Computed values

At the r2SCAN+rVV10 level, a (0001)-oriented surface of Br6 Ca2 Cd1 (R-3) (against: CdTe) shows a semi-local DFT ionization potential (IP) of 7.62 eV and an electron affinity (semilocal DFT) of 3.67 eV.
At the PBEsol level, Al1 B2 Mo2 (P4/mbm) shows a mass density of 7.46 g/cm3 and a Fermi-level density of states of 0.46 per eV per atom.
At the PET-MAD corrected by r2SCAN, by classical dynamics level, Na2 O2 Zn1 (Ibam) (element: Na, temperature: 600, vacancies: 2) shows a log Na-ion conductivity (or upper bound) at 600 K with 2% Na vacancies of -0.35 log₁₀ of S/cm and an activation energy of sodium self-diffusion with 2% vacancies on the sodium sublattice from molecular dynamics with a DFT-corrected interatomic potential of 0.08 eV.
At the r²SCAN level, half-Heusler ZrCoBi shows an E_form of -0.42 eV per atom.
According to r²SCAN, Br1 Li1 O3 (P2_13) has a V/N of 12.6 A^3/atom.
At the VASP (HSE06, coarse mesh) level, strained GaIn3As4 with ε = −1.3% shows a bimolecular recombination coefficient B of 0.694 10⁻¹⁰ cm³/s, a log₁₀ of the direct e-e-h Auger–Meitner coefficient Cn of -28.34 cm⁶/s and a height of the lowest X or L conduction-band minimum of 0.569 eV.
At the r²SCAN level, Nb1 Pb1 S2 (P-3m1) shows a V/N of 22.3 A^3/atom.
According to r²SCAN, Cs1 Li2 O4 V1 (Imm2) has a V/N of 18.3 A^3/atom.
According to our DFT code (r2SCAN), the anion-first CdS/Ga3InAs4 interface with Ga–Se pairs and Ga3InAs4 under +0% strain (remark: positive if it keeps its carrier in the second material) has an offset between the valence band maxima of 0.841 eV and a conduction band offset (CBO) of 0.246 eV.
According to VASP (PBEsol), 30% SnSe-alloyed SnS:Na (N_Na = 10^18.4 cm⁻³, T_growth = 350 °C, anion share = 1) (remark: an upper limit) has a log10 of the number of compensating elementary charges per cm³ of 12.
At the r2SCAN+rVV10 level, Ca1 Ga1 I3 (Cmcm) shows a mass density of 4.42 g/cm3 and an E_coh of 3.12 eV per atom.
According to TASK, sodium chlorostannate (Na2SnCl6) (P-31m) has a calculated band-gap energy of 3.78 eV.
At the r²SCAN level, Ba1 Ca1 F4 (R-3m) shows a V/N of 16.6 A^3/atom.
At the r2SCAN+rVV10 level, Lu1 Te3 Y1 (R-3) shows a V/N of 34.1 A^3/atom.
At the r²SCAN level, SrIr3B2 (P6/mmm) shows a V/N of 13.7 A^3/atom.
According to our DFT code (r2SCAN), SnS:Tl ([Tl] = 10^19.25 cm⁻³, growth temperature 700 °C, anion share 1) has a base-10 logarithm of the hole concentration per cm³ of 20.41, a log10 of the number of compensating elementary charges per cm³ of 15.7 and a supersaturation Δμ of -0.364 eV.
According to r²SCAN, Lu1 P2 Ru2 (I4/mmm) has a mass density of 9.63 g/cm3, an E_hull (compound itself excluded from the hull) of -11 meV per atom, an E_coh of 5.81 eV per atom and a Fermi-level density of states of 0.35 per eV per atom.
According to r2SCAN+rVV10, Cu1 S2 Y1 (Pnma) has a mass density of 4.39 g/cm3, an E_hull (compound itself excluded from the hull) of 19 meV per atom and an E_coh of 5.27 eV per atom.
According to r2SCAN+rVV10, Br5 In3 Sn1 (P-1) has an E_form of -0.74 eV per atom.
At the r²SCAN level, B2 Nb1 O6 Rb1 (R-3m) shows a V/N of 13.2 A^3/atom. In the lab, B2 Nb1 O6 Rb1 (Pc) shows a volume of 13.71 Å³/atom (diffraction).
According to our DFT code (PBEsol), m-ZrO2 with 1 C, 1 N and 1 H added and 1 O removed (configuration 210296) has an E − E_start of -1.45 eV.
According to VASP (PBEsol), ZnTe:Li ([Li] = 10^16.55 cm⁻³, growth temperature 450 °C, anion share 1) has a base-10 logarithm of the hole concentration per cm³ of 17.80, an acceptor transition level relative to the VBM of 0.0447 eV, a log10 of the solubility limit in cm⁻³ of 19.87 and a supersaturation Δμ of -0.732 eV.
According to r2SCAN+D4, thorium nitride chloride (ThNCl) (P4/nmm) has a mass density of 8.07 g/cm3 and an E_hull (compound itself excluded from the hull) of -323 meV per atom.
At the r²SCAN level, As4 Cs5 O16 Sc1 Th1 (P3m1) shows a mass density of 4.49 g/cm3 and an E_coh of 4.81 eV per atom.
According to our DFT code (r2SCAN), 600 °C-grown Ge_(1−x)Si_x:Ga (x = 10%, Ga concentration 10^19.5 cm⁻³) has a base-10 logarithm of the hole concentration per cm³ of 19.50, an acceptor transition level relative to the VBM of 0.0116 eV, a log10 of the solubility limit in cm⁻³ of 20.71 and a supersaturation Δμ of -0.582 eV.
At the HSE06 level, tetragonal LiYO2 shows a calculated band-gap energy of 5.96 eV.
At the r²SCAN level, Ba2 Cu1 Si1 (Cmcm) shows a V/N of 28.2 A^3/atom.
According to r2SCAN+rVV10, ThSnI6 (P-31c) has a mass density of 5.15 g/cm3, an E_hull (compound itself excluded from the hull) of 1 meV per atom and an E_coh of 3.39 eV per atom.
According to PBE, the (001) surface of Rb3Cu8S6 (C2/m) (remark: perhaps lowered by a distortion) has a surface formation energy of 0.21 J/m².
According to r²SCAN, ZrMoRu2As2 (P21/m) (remark: the magnetic order is undecided) has a net spin moment of 0.00 μB per atom.
At the VASP (PBEsol with hybrid band edges) level, CuInS2 grown at 950 °C (anion share 1, Cu share 1) with Li at a doping level of 10^19 cm⁻³ shows a base-10 logarithm of the hole concentration per cm³ of 18.09, a log10 of the number of compensating elementary charges per cm³ of 19.64 and a supersaturation Δμ of -0.878 eV.
According to PBE, Ni1 V1 (P4/mmm) has an E_form of -0.19 eV per atom.